Computed values

As measured, FeLa4Sb2Se10 (Pbcm) has a = 15.596, b = 7.869, c = 13.96 Å (293 K, diffraction, on the paper's own axes). LDA predicts that orthorhombic FeLa4Sb2Se10 (Pbcm, #57) has a lattice constant a of 15.367 Å, a lattice constant b of 7.738 Å and a cell parameter along the c axis of 13.445 Å.